{"formula": "Zr2PbBaO6", "sg": "Pmm2", "xc": "MACE-MPA-0+D3(BJ) (machine-learned potential)", "volume per atom [Å3/atom]": 15.1}
{"formula": "RuCo2Si", "sg": "Fm-3m", "xc": "LDA", "remark": "doubtful", "frequency of the lowest Γ-point optical mode (negative values denote imaginary frequencies) [cm⁻¹]": 78.53}
{"formula": "SnZnO3", "sg": "R32", "case": "started as R32", "xc": "r2SCAN", "remark": "doubtful: it includes the strain energy of another functional's geometry", "ΔH_f [eV/atom]": -1.72}
{"formula": "Cs2PtI3F3", "sg": "Fmm2", "xc": "PBE0", "calculated min. direct gap [eV]": 2.267}
{"formula": "2H-WSe2", "sg": "P63/mmc", "case": "+2% biaxial strain in the (0001) plane", "observed": "unstrained WSe2 (P63/mmc): volume = 20.26 Å³/atom (diffraction)", "xc": "PET-OMat-S+D3(BJ) (machine-learned potential)", "volume per atom [Å3/atom]": 20.6}
{"formula": "SrZrO3", "sg": "P4mm", "case": "on the lattice of SrTiO3", "xc": "PBEsol", "remark": "without LO-TO splitting", "highest optical phonon frequency at Γ [cm⁻¹]": 859}
{"formula": "Ca2BiTaO6", "sg": "P4/mmm", "xc": "PBEsol", "density of electronic states g(E) within roughly 0.2 eV on either side of the Fermi level [states/eV per atom]": 0.113}
{"formula": "CoMgF4", "sg": "Cmmm", "xc": "vdW-DF-cx", "volume per atom [Å3/atom]": 11.6}
{"formula": "MoS2", "case": "isolated sheet", "xc": "LAK", "valence band maximum below the vacuum level [eV]": 6.17}
{"formula": "CrSi2-type TaGe2", "case": "+1.5% uniaxial strain along [0001]", "observed": "unstrained TaGe2 (P6222): volume = 15.79 Å³/atom (diffraction)", "xc": "PET-OMat-S (machine-learned potential)", "volume per atom [Å3/atom]": 16.5}
{"formula": "Nb4AlC3", "sg": "P63/mmc", "case": "at 2 GPa", "xc": "PBE", "density of electronic states g(E) within roughly 0.4 eV on either side of the Fermi level [states/eV per atom]": 0.295}
{"formula": "pyrite-type SnO2", "case": "-2% biaxial strain in the (111) plane", "observed": "unstrained SnO2 (rutile, P42/mnm): band gap = 3.7 eV (0 K)", "xc": "PBE", "calculated band gap E_g [eV]": 0.76}
{"formula": "LiICl2", "sg": "R-3m", "xc": "HSE06@PBE", "calculated band gap E_g [eV]": 2.63}
{"formula": "HfTiS4", "sg": "P2/m", "case": "on the lattice of HfZrS4", "xc": "PBE+D3(BJ)", "average nearest-neighbor distance ⟨d_NN⟩ [Å]": 2.480, "average Ti-site bond length (6 nearest neighbors) [Å]": 2.469}
{"formula": "GeTiO4", "sg": "F-43m", "case": "on the lattice of GeSiO4", "xc": "HSE06", "calculated min. direct gap [eV]": 6.993}
{"formula": "WS3", "sg": "P4/ncc", "xc": "revTPSS", "ΔH_f [eV/atom]": -0.21}
{"formula": "ZnTe", "case": "+0.75% biaxial strain in the (001) plane", "xc": "MACE-MPA-0 (machine-learned potential)", "E(ε) − E(0) [meV atom⁻¹]": 0.566, "average in-plane stress (σ_xx + σ_yy)/2 (tensile > 0) [GPa]": 0.403}
{"formula": "ErCs3Br6", "sg": "Fm-3m", "xc": "SevenNet-l3i5 (machine-learned potential)", "volume per atom [Å3/atom]": 47.6}
{"formula": "Ag2GaAlS4", "sg": "I-4", "xc": "PBEsol", "volume per atom [Å3/atom]": 20.8}
{"formula": "Zr2LaKO6", "sg": "Amm2", "xc": "SevenNet-l3i5 (machine-learned potential)", "volume per atom [Å3/atom]": 14.8}
{"formula": "Hf3TiO8", "sg": "Pmm2", "xc": "PBE", "lattice constant a [Å]": 3.540, "unit-cell parameter b [Å]": 7.154, "unit-cell parameter c [Å]": 5.296, "ρ_calc [g/cm³]": 8.807, "average nearest-neighbor distance ⟨d_NN⟩ [Å]": 1.998}
{"formula": "AgAuSn2", "sg": "P-3m1", "xc": "r2SCAN", "calculated band gap E_g [eV]": 0.00}
{"formula": "Ca2WMoO8", "sg": "C2", "case": "+1% biaxial strain in the (010) plane", "xc": "GLLB-SC", "remark": "doubtful", "electron band mass [m_0]": 7.02}
{"formula": "AlGa2As3", "sg": "P3m1", "case": "+2% uniaxial strain along [11-20]", "xc": "PBEsol", "mean ε_trans [%]": -0.500}
{"formula": "GaInP2", "sg": "P3m1", "case": "+0.8% biaxial strain in the (0001) plane", "xc": "MACE-MPA-0 (machine-learned potential)", "frequency of the lowest Γ-point optical mode (negative values denote imaginary frequencies) [cm⁻¹]": 69.09}
{"formula": "Ce2YLuO6", "sg": "P3m1", "xc": "SevenNet-l3i5 (machine-learned potential)", "remark": "without LO-TO splitting", "highest optical phonon frequency at Γ [cm⁻¹]": 461}
{"formula": "zinc-blende GaAs", "sg": "F-43m", "case": "+2% uniaxial strain along [111]", "observed": "unstrained GaAs (F-43m): highest zone-centre phonon = 269.1 cm⁻¹ (polycrystal, 295 K, micro-Raman)", "xc": "PBE", "remark": "without LO-TO splitting", "highest optical phonon frequency at Γ [cm⁻¹]": 254}
{"formula": "VSnS2Se2", "sg": "P-3m1", "xc": "PBE", "remark": "doubtful: it includes the strain energy of another functional's geometry", "ΔH_f [eV/atom]": -0.45}
{"formula": "Bi2Te3", "sg": "R-3m", "case": "-0.75% biaxial strain in the (0001) plane", "observed": "unstrained Bi2Te3 (R-3m): volume = 33.95 Å³/atom (diffraction)", "xc": "GFN1-xTB (tight binding)", "volume per atom [Å3/atom]": 30.1}
{"formula": "Hf2SrBaO6", "sg": "Fm-3m", "xc": "MACE-MPA-0 (machine-learned potential)", "volume per atom [Å3/atom]": 14.5}
{"formula": "NbS2", "case": "isolated sheet, +1% biaxial strain in its plane", "xc": "GFN1-xTB (tight binding)", "remark": "without LO-TO splitting", "highest optical phonon frequency at Γ [cm⁻¹]": 335}
{"formula": "AlScLa2O6", "sg": "I4/m", "case": "+3% biaxial strain in the (001) plane", "xc": "PBEsol", "volume per atom [Å3/atom]": 12.4}